Ti2Se (Pnnm): calculated and measured properties

Volume
- calculated, DFT (r2SCAN): 16.22 Å³/atom
- calculated, DFT (PBEsol): 15.74 Å³/atom
- calculated, r2SCAN+rVV10: 16.08 Å³/atom
- lab: 16.46 Å³/atom (diffraction)